Calculated properties

With vdW-DF-cx, we obtain for chalcopyrite-type ZnSiP2 a bulk modulus B0 of 91 GPa. Experimentally, it has a bulk modulus of 97.5 GPa (powder).